Task: estimate the DFT-PBEsol result for ZrS [P63/mmc] (remark: without LO-TO splitting).
Answer: highest zone-center phonon frequency 342 cm-1

Task: estimate the CHGNet 0.3.0 (machine-learned potential) result for tetragonal MnAu2 intermetallic [#139] (at 10 gigapascals) (remark: without LO-TO splitting).
Answer: highest zone-center phonon frequency 159 cm-1

Task: estimate the PET-OMAD-S (machine-learned potential) result for trigonal gold bismuth telluride AuBiTe2 [#156] (remark: without LO-TO splitting).
Answer: highest zone-center phonon frequency 131 cm-1

Q: What does SevenNet-0 (machine-learned potential) give for orthorhombic lead tin titanium oxide Pb2SnTiO6 [#25] (remark: without LO-TO splitting)?
A: The highest zone-center phonon frequency is 682 cm-1.

Q: What does DFT-PBEsol give for cubic sodium manganese fluoride Na2MnF6 [#225] (remark: without LO-TO splitting)?
A: The highest zone-center phonon frequency is 643 cm-1.

Task: estimate the PET-OMAD-S (machine-learned potential) result for tetragonal Ti2PdZn intermetallic [#123] (-3% (001) biaxial strain, out-of-plane dimension fixed) (remark: doubtful: it relaxed to a cell whose proportions differ from the given one's by over 8%; without LO-TO splitting).
Answer: highest zone-center phonon frequency 293 cm-1

Task: estimate the PW91 result for clausthalite (PbSe) (remark: without LO-TO splitting).
Answer: highest zone-center phonon frequency 41 cm-1
Experimentally, it has a zone-centre TO phonon of 44 cm⁻¹ (NaCl type, 77 K).

Task: estimate the vdW-DF-cx result for NaCl-type HfC (remark: without LO-TO splitting).
Answer: highest zone-center phonon frequency 448 cm-1

Q: What does DFT-PBE give for tetragonal MoSiC2 [#115] (remark: without LO-TO splitting)?
A: The highest zone-center phonon frequency is 685 cm-1.

Q: What does PET-OMat-S (machine-learned potential) give for Pd4SiGe3 [Pm] (remark: without LO-TO splitting)?
A: The highest zone-center phonon frequency is 322 cm-1.

Task: estimate the MACE-MPA-0 (machine-learned potential) result for monoclinic magnesium copper oxide MgCuO2 [#8] (remark: without LO-TO splitting).
Answer: highest zone-center phonon frequency 540 cm-1

Q: What does DFT-PBEsol give for hexagonal zinc fluoride ZnF2 [#180] (remark: without LO-TO splitting)?
A: The highest zone-center phonon frequency is 607 cm-1.
In experiments on ZnF2 (rutile, P42/mnm), the highest zone-centre phonon is 522 cm⁻¹ (single crystal, B2g, Raman).

Task: estimate the DFT-PBE result for alpha-GaN (+4.5% (0001) biaxial strain, out-of-plane dimension fixed) (remark: without LO-TO splitting).
Answer: highest zone-center phonon frequency 604 cm-1
In experiments on unstrained GaN (P63mc), the highest zone-centre phonon is 692 cm⁻¹ (300 K, inelastic x-ray scattering).

Q: What does DFT-PBE give for tetragonal YTiO2S [#123] (remark: without LO-TO splitting)?
A: The highest zone-center phonon frequency is 530 cm-1.

Task: estimate the PET-MAD-S 1.6+D3(BJ) (machine-learned potential) result for tetragonal RbCs4I3Br2 [#123] (remark: without LO-TO splitting).
Answer: highest zone-center phonon frequency 104 cm-1

Task: estimate the SevenNet-l3i5+D3(BJ) (machine-learned potential) result for orthorhombic magnesium cadmium oxide Mg4CdO5 [#71] (at 2 gigapascals) (remark: without LO-TO splitting).
Answer: highest zone-center phonon frequency 625 cm-1

Task: estimate the SevenNet-0 (machine-learned potential) result for rhombohedral mercury zinc sulfide HgZn4S5 [#160] (remark: without LO-TO splitting).
Answer: highest zone-center phonon frequency 304 cm-1

Task: estimate the PET-OMat-S (machine-learned potential) result for tetragonal vanadium tantalum oxide VTaO4 [#115] (remark: without LO-TO splitting).
Answer: highest zone-center phonon frequency 680 cm-1

Q: What does DFT-r2SCAN give for orthorhombic sodium indium sulfide NaInS2 [#33] (remark: without LO-TO splitting)?
A: The highest zone-center phonon frequency is 346 cm-1.
As measured, NaInS2 (rhombohedral layered, R-3m) has a highest zone-centre phonon of 293 cm⁻¹ (film, 300 K, Raman).

Task: estimate the SevenNet-l3i5 (machine-learned potential) result for tetragonal hafnium titanium oxide HfTiO4 [#115] (remark: without LO-TO splitting).
Answer: highest zone-center phonon frequency 688 cm-1

Task: estimate the DFT-PBEsol result for cubic BaCl2 [#225] (+1.5% strain along [001], no Poisson relaxation) (remark: without LO-TO splitting).
Answer: highest zone-center phonon frequency 162 cm-1

Task: estimate the MACE-MPA-0+D3(BJ) (machine-learned potential) result for trigonal Ga8Se5S3 [#156] (remark: without LO-TO splitting).
Answer: highest zone-center phonon frequency 329 cm-1

Q: What does DFT-PBE give for CuPt-type InGaP2 (-3.6% (10-10) biaxial strain, out-of-plane dimension fixed) (remark: without LO-TO splitting)?
A: The highest zone-center phonon frequency is 377 cm-1.
Measurements on unstrained InGaP2 (alloy, F-43m) find a highest zone-centre phonon of 372 cm⁻¹ (infrared transmission).

Task: estimate the MACE-MPA-0 (machine-learned potential) result for monoclinic ZnTiTeO6 [#8] (remark: without LO-TO splitting).
Answer: highest zone-center phonon frequency 834 cm-1